Calculated properties

compound & space group & case & theory & ionization energy [eV] & experiment \\
\hline
rhombohedral ZrS$_{2}$ & #166 & two-dimensional structure, 2L & vdW-DF3-opt1 & 6.50 & ZrS2 (P-3m1): ionisation energy = 6.9 eV (single crystal, (001) face, photoemission threshold) \\